Compound & Symmetry & Case & Method & Result & measured \\
\hline
trigonal LaNdO3 & No. 156 & - & r²SCAN & magnetic moment 0.60 μB per atom & - \\
orthorhombic AlGa2N3 & No. 36 & uniaxial strain ∥ [010]: +3.6%, transverse dimensions constant & GLLB-SC & calculated E_g (direct) 3.878 eV & AlGa2N3 (alloy, P63mc): band gap = 4.09 eV (film, photoluminescence peak) \\